Computed values

In experiments on Fe4N (Pm-3m), the saturation moment per atom is 1.78 μB. gamma′-tetrairon nitride [Pm-3m] was studied in revTPSS, where its total magnetic moment per atom equals 2.02 μB per atom.

Measurements on BaClF (P4/nmm) find a = 4.416, c = 7.248 Å (diffraction). Within DFT (r2SCAN), matlockite-type barium fluorochloride [P4/nmm] is found to have an a of 4.405 Å and a c of 7.242 Å.

pyrochlore Y2Ti2O7 [Fd-3m] was studied in r²SCAN+D3 (remark: the highest of several), where its LO phonon frequency at Γ equals 739 cm^-1.

As measured, Rb2CuCl4 (Cmce) has a volume of 28.70 Å³/atom (diffraction). rubidium tetrachlorocuprate (Rb2CuCl4) [Cmce] was studied in HSE06+D3, where its cell volume per atom equals 27.5 Å^3/atom.

In the lab, Cs2AgBiBr6 (Fm-3m) shows a smallest direct gap of 2.5 eV (film, optical absorption). Within B3LYP, cesium silver bismuth bromide double perovskite (r2SCAN+rVV10 optimized structure) is found to have a calculated minimum direct energy gap of 3.55 eV.

stibnite-type bismuth sulfide was studied in r²SCAN+D4 (remark: the highest of several in any direction), where its LO phonon frequency at Γ equals 306 cm^-1.

In the lab, Li (Im-3m) shows a C11 of 13.5 GPa (cubic, single crystal, 298 K, adiabatic), a C12 of 11.4 GPa (300 K) and a C44 of 10.8 GPa (bcc, 78 K). Within revPBE+D3, bcc lithium (remark: from a calculation that gave no moduli) is found to have an elastic stiffness constant C11 of 16.2 GPa, an elastic stiffness constant C12 of 15.8 GPa, an elastic stiffness constant C13 of 15.8 GPa, an elastic stiffness constant C33 of 16.2 GPa, an elastic stiffness constant C44 of 11.8 GPa and an elastic stiffness constant C66 of 11.8 GPa.

Within vdW-DF3-opt2, Sc2Al [P63/mmc] is found to have a ΔHf of -0.36 eV/atom.

Within vdW-DF-cx, NaSi3BO8 [P-1] is found to have an elastic stiffness constant C33 of 110 GPa, an elastic stiffness constant C44 of 54.7 GPa and an elastic stiffness constant C66 of 35.3 GPa.

delafossite copper gallium oxide was studied in DFT (LDA), where its ΔHf equals -1.58 eV/atom.

Experimentally, Pt2Al3 (P-3m1) has a = 4.207, c = 5.173 Å (Ni2Al3 type, powder XRD with LaB6 standard). Within DFT (r2SCAN), Pt2Al3 [P-3m1] is found to have an a of 4.211 Å and a c of 5.189 Å.

zinc phosphorus trisulfide (Zn2P2S6) [C2/m] was studied in r²SCAN+rVV10, where its energy required to separate the solid into free neutral atoms equals 3.42 eV/atom.

Heusler Ru2MnGa [Fm-3m] was studied in PBE+D3 (remark: in its own antiferromagnetic order), where its total magnetic moment per atom equals 0.00 μB per atom.

In experiments on SmScO3 (Pnma), a = 5.759, b = 7.963, c = 5.528 Å (orthorhombic perovskite, Pnma setting, powder X-ray diffraction, on the paper's own axes). perovskite samarium scandate was studied in optB88-vdW, where its a equals 5.795 Å, its b-axis length equals 7.981 Å and its c equals 5.529 Å.

L12 PtCu3 was studied in DFT (PBE), where its cell volume per atom equals 12.9 Å^3/atom.

alpha-boron suboxide was studied in hybrid DFT (HSE06), where its elastic stiffness constant C33 equals 488 GPa, its elastic stiffness constant C44 equals 190 GPa and its elastic stiffness constant C66 equals 247 GPa.

In experiments on LaSi (Pnma), the volume is 25.16 Å³/atom (diffraction). Within RPBE, FeB-type lanthanum monosilicide is found to have a cell volume per atom of 26.3 Å^3/atom.

Experimentally, MgMoO4 (C2/m) has a formation enthalpy of -329.9 kcal/mol, or -2.384 eV/atom (298 K). wolframite-type magnesium molybdate was studied in PBE+D3, where its ΔHf equals -2.31 eV/atom.

Experiment gives AlSb (F-43m) a refractive index of 3.1 (at 10000 nm, 300 K, transmission and reflectance). zinc-blende aluminum antimonide was studied in PBE+D3 (remark: of the electrons alone, at long wavelengths), where its optical index n equals 3.41 and its birefringence Δn equals 0.000.

In experiments on WC (P-6m2), the formation enthalpy is -38 kJ/mol (298 K). hexagonal tungsten carbide [P-6m2] was studied in vdW-DF-cx, where its ΔHf equals -0.26 eV/atom.

Within optB88-vdW, stannite CZTSe (remark: the same as without the splitting, since it is a metal in optB88-vdW) is found to have a highest Γ-point phonon frequency including LO-TO splitting of 213 cm^-1.

uranium tetraboride (UB4) [P4/mbm] was studied in HSEsol, where its total magnetic moment per atom equals 0.02 μB per atom.

skutterudite cobalt triphosphide was studied in r²SCAN+rVV10, where its shear modulus of a randomly oriented polycrystal equals 132 GPa, its polycrystalline Young's modulus E equals 311 GPa, its isotropic Poisson ratio ν equals 0.179, its elastic stiffness constant C11 equals 350 GPa, its elastic stiffness constant C12 equals 67.4 GPa and its elastic stiffness constant C13 equals 67.4 GPa.

Rb3Nb2AsSe11 [Cc] was studied in r²SCANh, where its ΔHf equals -0.90 eV/atom.

Measurements on CaTe (Fm-3m) find an optical gap of 4.1 eV. rock-salt calcium telluride [Fm-3m] (r2SCAN+rVV10 optimized structure) was studied in hybrid DFT (HSE06), where its calculated energy band gap equals 2.28 eV.

Experiment gives CuSiO3·H2O (R-3) a formation enthalpy of -324.8 kcal/mol for CuSiO3(H2O) (dioptase). dioptase (CuSiO3·H2O) was studied in PBE0, where its ΔHf equals -1.68 eV/atom.

Within rVV10, rock-salt vanadium monoxide [Fm-3m] (remark: in its own antiferromagnetic order) is found to have a total magnetic moment per atom of 0.00 μB per atom.

In the lab, OsSe2 (Pa-3) shows a volume of 17.52 Å³/atom (diffraction). Within LAK, OsSe2 [Pa-3] is found to have a cell volume per atom of 18.4 Å^3/atom.

Experimentally, Ca2N (R-3m) has a = 3.62 Å. dicalcium nitride (Ca2N) [R-3m] was studied in DFT (r2SCAN), where its a equals 3.590 Å and its c equals 19.322 Å.

Experimentally, BiTeI (P3m1) has a highest zone-centre phonon of 150 cm⁻¹ (trigonal layered ambient-pressure phase, single crystal, polarised Raman spectroscopy). bismuth telluroiodide (BiTeI) [P3m1] was studied in r²SCAN+D3 (remark: without LO-TO splitting), where its top zone-centre optical mode equals 153 cm^-1.

Within B3LYP, Na2W2O7 [Cmce] is found to have a calculated energy band gap of 5.74 eV.

Within B3LYP, MgTe2O5 [Pbcn] is found to have a clamped-ion dielectric permittivity ε(∞) of 3.80.